crystal  space group  system  functional  remark  result  experimental value
KAgVF6  No. 216  -  PBEsol  -  magnetic moment 0.11 μB per atom  -
MoSeTe  No. 12  -  HSE06  -  calculated band gap 1.18 eV  -
ordered In0.25Ga0.75P0.25As0.75  No. 6  -  PBEsol  doubtful: the gap is so narrow that the bands may be crossed or inverted  calculated smallest direct gap 0.138 eV  -
NbSSe  -  sheet, +1% biaxial strain in its plane  PBE  -  density of states within about 0.2 eV of the Fermi level 0.960 states/eV per atom; energy relative to the unstrained cell 2.522 meV/atom; mean in-plane stress, positive in tension 1.258 N/m  -
CsBiRe2O8  P-3m1  +3% biaxial strain in the (0001) plane  r2SCAN  -  density of states within about 0.4 eV of the Fermi level 0.523 states/eV per atom; mean in-plane stress, positive in tension 1.437 GPa  -
Nb2TiRe  No. 10  +2.4% equibiaxial strain in (001)  r²SCAN+D3(BJ)  -  volume 16.8 Å³ per atom  -
Co3Pt2Ni3  P-4m2  -1.6% biaxial strain in the (001) plane  rSCAN  -  density of states within about 0.2 eV of the Fermi level 0.795 states/eV per atom; spin polarisation near the Fermi level -61.18 %; largest spin moment on one atom 2.079 μB  -
ordered MgGe0.5Si0.5O3  No. 146  -  WC  doubtful: it includes the strain energy of another functional's geometry  formation energy -2.50 eV per atom  -
RuNiSi2  P21  -  PBEsol  without LO-TO splitting  highest zone-center phonon 441 cm⁻¹  -
Ti4AlN5  No. 166  -  MACE-MPA-0 (machine-learned potential)  -  bulk modulus 238 GPa  -
ZrSe2  P-3m1  -  MS2  -  calculated band gap 0.23 eV  band gap = 1.2 eV (1T)
ordered Hf0.5Zr0.5N  No. 187  -  PBE  -  formation energy -1.71 eV per atom  -
ordered AlP0.25As0.75  No. 8  -  GFN1-xTB (tight binding)  -  shear modulus (Hill average) 30.37 GPa; Young's modulus (Hill average) 79.28 GPa; Poisson's ratio (Hill average) 0.305; Vickers hardness (empirical estimate) 4.586 GPa; longitudinal speed of sound in a polycrystal 5.558 km/s; transverse speed of sound in a polycrystal 2.944 km/s  -
CdPbTe2  No. 156  -  PBEsol  doubtful: the cell is unstable against strain in DFT  elastic constant C11 39.59 GPa; elastic constant C12 22.89 GPa; elastic constant C13 24.02 GPa; elastic constant C33 50.32 GPa; elastic constant C44 -12.57 GPa  -
HgBe3S4  P3m1  -  PBE  doubtful  mean electronic relative permittivity 6.377; long-wavelength refractive index (mean over directions) 2.525  -
magnesium selenide (MgSe)  No. 186  -  HSE06@PBE  -  calculated smallest direct gap 3.419 eV  MgSe (zinc blende, F-43m): band gap = 4.05 eV (300 K)
CaPbHfTiO6  No. 6  -  r2SCAN  doubtful: the cell's symmetry or starting geometry may have kept it from a lower structure  hole mass (harmonic mean over directions) 1.691 m_e  -
TlSbS3  No. 62  -  r2SCAN  -  density of states within about 0.4 eV of the Fermi level 0.229 states/eV per atom  -
Cr6AlSiC4  No. 187  -  PBEsol  -  density 5.803 g/cm³; mean distance to the nearest neighbour 2.059 Å; lattice constant a 2.851 Å; lattice constant c 16.87 Å; mean distance from the Cr site to its first shell of neighbours 1.983 Å  -
diphosphorus triselenide (P2Se3)  -  2D sheet, +2% in-plane uniaxial strain perpendicular to the shortest lattice vector  PBEsol  -  lattice constant a 4.168 Å; lattice constant b 11.66 Å; mean distance to the nearest neighbour 2.290 Å; height between the outermost atoms 2.779 Å; shortest distance from P to its first shell of neighbours 2.281 Å; longest distance from P to its first shell of neighbours 2.329 Å  -
Na2MoO4  Fd-3m  +1% biaxial strain in the (001) plane  BLYP  -  calculated smallest direct gap 4.020 eV  unstrained Na2MoO4 (Fd-3m): optical gap = 4.57 eV (absorption edge from [F(R)hv]^2 plot, UV-Vis diffuse reflectance)
Hf2GeSiO8  Cmm2  +1.8% shear strain between [001] and [100]  PBE  -  calculated band gap 2.85 eV  -
ordered Cd0.5Zn0.5Se  No. 160  -  AM05  -  hole mass (harmonic mean over directions) 0.204 m_e  -
L21 MnPd2Al  -  -  LDA  -  magnetic moment 0.98 μB per atom  -
Ba2TiTaO6  No. 123  -  MACE-MPA-0 (machine-learned potential)  without LO-TO splitting  highest zone-center phonon 485 cm⁻¹  -
LaPd2Ge2  No. 139  under uniaxial strain of +1% in the [100] direction  PBE  -  volume 20.2 Å³ per atom  -
SnGe  I-4m2  -  revPBE  -  density of states within about 0.2 eV of the Fermi level 0.454 states/eV per atom; mean Fermi velocity 12.08 10⁵ m/s  -
Ga4TeSeS2  P3m1  +1% uniaxial strain along [1-100]  PET-OMAD-S+D3(BJ) (machine-learned potential)  without LO-TO splitting  highest zone-center phonon 334 cm⁻¹  -
ordered SrZr0.5Ti0.5O3  No. 123  10 GPa  LDA  -  calculated band gap 2.42 eV  -
hafnium silicate (HfSiO4)  No. 216  -  HSE06@PBE  -  calculated smallest direct gap 6.399 eV  -
InAlO3  No. 161  +1% equibiaxial strain in (0001)  LDA  -  energy relative to the unstrained cell 3.045 meV/atom; mean in-plane stress, positive in tension 4.774 GPa  -
ordered KCl0.5I0.5  No. 123  -  MACE-MPA-0 (machine-learned potential)  -  formation energy -1.79 eV per atom  -